According to r2SCAN meta-GGA, 211 MAX phase Ta2AlC (under 5 GPa pressure) has a DOS within ~0.2 eV of E_F of 0.303 states/eV per atom.
According to r2SCAN meta-GGA, wurtzite AlSb has an E_form of -0.2 eV/atom. As measured, AlSb (zincblende, F-43m) has a formation enthalpy of -50.2 kJ/mol (300 K).
According to sX-LDA, rock-salt AlP (space group Fm-3m) has a calculated band gap of 0.0 eV. In the lab, AlP (F-43m) shows a band gap of 2.5 eV.
According to WC, cubic MgLa3Ru (space group Pm-3m) has a DOS within ~0.2 eV of E_F of 0.956 states/eV per atom.